First-principles data

At the DD-RSH-CAM+SOC level, In2O3 in C2/m (on the lattice of Sc2O3) shows a calculated bandgap of 3.9 eV. Experiment gives unstrained In2O3 (bixbyite, Ia-3) a band gap of 2.9 eV (direct).
According to HSE12s, AgAlTe2 in R-3m (on the lattice of InAlTe2) has a calculated bandgap of 0.0 eV. Experimentally, unstrained AgAlTe2 (chalcopyrite, I-42d) has a band gap of 2.2 eV.
At the GW (G0W0 from r²SCAN) level, As2 Mg1 in I4122 shows a calculated bandgap of 1.6 eV.
According to DFT (PBEsol), N6 Ti5 Zr1 in P-3m1 has a calculated bandgap of 0.0 eV.
According to v2-sregTM, Al1 Cu1 S1 Te1 in Cc (+3% equibiaxial strain in (001)) has a calculated bandgap of 1.5 eV.
According to r2SCAN meta-GGA, Bi2 Br1 La1 O4 in P4/mmm (+1.6% [100] uniaxial strain) has a calculated bandgap of 1.5 eV.
According to GW (G0W0 from HSE06), vacancy-ordered double perovskite Rb2SnCl6 in Fm-3m (+2% uniaxial strain along [001], other dimensions held) has a calculated bandgap of 5.7 eV. Measurements on unstrained Rb2SnCl6 (Fm-3m) find an optical gap of 4.42 eV (powder, diffuse reflectance).
According to DFT-LDA, Ni1 Se4 W1 in P2/c has a calculated bandgap of 0.0 eV.
At the HSE06 hybrid DFT level, Au1 Mg2 N1 in R-3m shows a calculated bandgap of 0.0 eV.
At the WC level, FePt2Cu in P4/mmm shows a calculated bandgap of 0.0 eV.
At the r2SCAN meta-GGA level, Br1 C1 La1 N2 in P21/m shows a calculated bandgap of 3.6 eV.
According to mBEEF, C4 Ge1 Mo1 W2 in P3m1 (+1% (11-20) biaxial strain, out-of-plane dimension fixed) has a calculated bandgap of 0.0 eV.
According to r²SCAN0, In2GaSbAs2 in Imm2 has a calculated bandgap of 1.2 eV.
According to SCAN, Al2 Ca1 Ru1 in P4/mmm has a calculated bandgap of 0.0 eV.
According to DFT-LDA, As3 B4 Ga2 Sb3 in P3m1 has a calculated bandgap of 0.2 eV.
At the DFT-LDA level, As1 S1 Sc2 in R-3m shows a calculated bandgap of 0.0 eV.
At the HISS level, ordered Ge0.1Sn0.9 in R3m (-1.5% equibiaxial strain in (0001)) shows a calculated bandgap of 0.0 eV.
According to DFT (PBEsol), Fe1 Hf2 Mn3 in R-3m has a calculated bandgap of 0.0 eV.
According to HSE06 hybrid DFT, Pd2 V3 in I4/mmm has a calculated bandgap of 0.0 eV.
At the SCAN level, Se2 Zr1 in R-3m (-1.5% equibiaxial strain in (0001)) shows a calculated bandgap of 0.4 eV. In experiments on unstrained Se2 Zr1 (1T, P-3m1), the band gap is 1.2 eV.
At the HSE06 hybrid DFT level, ordered In0.75Ga0.25P in Amm2 shows a calculated bandgap of 1.4 eV. As measured, In0.75Ga0.25P (P63mc) has a band gap of 1.6 eV (nanostructure, 10 K, photoluminescence assigned to band-to-band emission).
At the PBEsol+DMFT level, Heusler GdPd2In (+2% equibiaxial strain in (001)) (remark: 4f levels left out) shows a calculated bandgap of 0.0 eV.
At the HSE06 hybrid DFT level, Hf2 S6 Sn1 in P-3m1 shows a calculated bandgap of 1.9 eV.
According to r2SCAN meta-GGA, Pb3 Te5 Zn2 in I-4m2 has a calculated bandgap of 0.5 eV.
According to MS-PBEl, Ra2SrCaBr8 in C2/m has a calculated bandgap of 4.8 eV.
According to r²SCAN+D3(BJ), Al2 In2 Sb5 Tl1 in Imm2 (pressure: 1.5 GPa) has a calculated bandgap of 0.5 eV.
According to PBEsol+DMFT, La2 Ni1 O2 in I4/mmm has a calculated bandgap of 0.0 eV.
According to HISS+SOC, Ti6AgSb2 in P-62m has a calculated bandgap of 0.0 eV.
At the PBE0-1/3+SOC level, Br1 F2 Rb1 in P63/mmc shows a calculated bandgap of 6.1 eV.
At the HSE06 hybrid DFT level, Ag1 Au1 Pt1 Zn1 in P4mm shows a calculated bandgap of 0.0 eV.
At the vdW-DF-cx level, TiSn3S6Te2 in P3m1 shows a calculated bandgap of 0.0 eV.
According to DFT (PBEsol), C4 Ta3 Ti2 V1 in C2 (remark: doubtful: it relaxed to a cell whose proportions differ from the given one's by over 8%) has a calculated bandgap of 0.0 eV.